1. CoZnAl2 [P4/mmm]: r²SCAN total magnetic moment per atom 0.00 μB per atom
2. HfZrN₃ [C2/m, monoclinic]: HSE theoretical lowest direct bandgap 2.79 eV
3. Gd₁₂Ru₂Cu₃Ag₂ [Imm2, orthorhombic]: r²SCAN mass per unit volume 8.38 g/cm³, energy relative to competing phases 67 meV atom⁻¹, cohesive energy per atom 4.27 eV/atom, total DOS at the Fermi energy 0.72 per eV per atom
4. Pd₅In₆ [P4/mmm, tetragonal]: GGA-PBE shear modulus 29 GPa, Young's modulus 79 GPa
5. orthorhombic Ga₂Se₃: GGA-PBE mass per unit volume 4.75 g/cm³, energy relative to competing phases 8 meV atom⁻¹, cohesive energy per atom 3.20 eV/atom; vs expt.: Ga2Se3 (phase not stated): cohesive energy = 3.37 eV per atom (heats of formation)
6. RaCu₂S₂ [I4/mmm, tetragonal]: HSEsol cell volume per atom 19.4 Å³ per atom
7. CsLaHfO₄ [Pnma, orthorhombic]: HSEsol theoretical lowest direct bandgap 4.94 eV, theoretical fundamental gap including spin–orbit effects 4.84 eV, mass per unit volume 7.59 g/cm³, energy relative to competing phases 152 meV atom⁻¹
8. chalcopyrite AgInSe₂ [I-42d, tetragonal]: HSEsol theoretical lowest direct bandgap 0.85 eV, mass per unit volume 5.82 g/cm³, energy relative to competing phases -47 meV atom⁻¹; vs expt.: band gap = 1.18 eV, density = 5.81 g/cm³ (chalcopyrite, X-ray)
9. LiInI₄ [C2, monoclinic]: GGA-PBE cell volume per atom 69.2 Å³ per atom; vs expt.: LiInI4 (P21/c): volume = 40.04 Å³/atom (diffraction)
10. YCl3 [R-3]: r2SCAN+D4 mass per unit volume 2.64 g/cm³; vs expt.: YCl3 (monoclinic, C2/m): density = 2.61 g/cm³ (298 K, X-ray density)
11. TlBiF₄ [R-3m, rhombohedral]: r²SCAN mass per unit volume 7.39 g/cm³, energy relative to competing phases 40 meV atom⁻¹, cohesive energy per atom 3.67 eV/atom
12. AgAuS [Pnma, orthorhombic]: r2SCAN+rVV10 ΔH_f -0.10 eV/atom